DFT results

cubic CsPbBr3 (Pm-3m), +1% uniaxial strain along [110]
functional: PBEsol
average volume per atom: 41 Å³ per atom
experiment: unstrained CsPbBr3 (Pm-3m): volume = 40.45 Å³/atom (diffraction)

Ti<sub>2</sub>N<sub>2</sub>O (Cmc2<sub>1</sub>, No. 36)
functional: PBE
remark: doubtful
heat of formation: -1.8 eV atom⁻¹

orthorhombic ordered Ba₀.₅Sr₀.₅HfO₃ (#25)
functional: MACE-MPA-0 (machine-learned potential)
heat of formation: -3.5 eV atom⁻¹

LaCa (P4/mmm)
functional: PBEsol
calculated bandgap energy: 0.0 eV

lonsdaleite (C), (10-10) in-plane biaxial strain of -3%
functional: PET-OMat-S (machine-learned potential)
strain energy E<sub>s</sub>: 41.96 meV per atom
⟨σ<sub>∥</sub>⟩ (tension positive): -41.32 GPa

Ti<sub>3</sub>VO<sub>8</sub> (Immm, No. 71), +1% strain applied along the [010] axis
functional: revTPSS
magnetic moment: 0.1 μB/atom

Mg<sub>3</sub>Mn<sub>3</sub>CoO<sub>8</sub> (C2/m, No. 12)
functional: r2SCAN
maximum site-projected spin moment: 4.410 μB

CdS (P6<sub>3</sub>mc, No. 186)
functional: PBE
unit cell dimension a: 4.201 angstrom
c-axis length: 13.70 angstrom
mass per unit volume: 4.585 g cm⁻³
average nearest-neighbour interatomic distance: 2.570 angstrom
minimum first-shell distance around S: 2.569 angstrom
maximum distance from S to its first-shell neighbors: 2.573 angstrom
experiment: CdS (greenockite, P63mc): density = 4.9 g/cm³ (298 K)